DFT results

| Compound | Symmetry | System | Theory | Atomic volume [Å3/atom] | experiment |
|---|---|---|---|---|---|
| Zn2Cl3Br | Pmm2 | - | HSE06+D3(BJ) | 25 | - |
| rhombohedral RhAl3S6 | R-3, No. 148 | - | GGA-PBEsol | 17 | - |
| trigonal Na2PdC2 | P-3m1, No. 164 | -1.2% uniaxial strain along [0001] | HSE | 18 | - |
| α-SnS | Pnma | - | r²SCAN | 26 | volume 24.54 Å³/atom (diffraction) |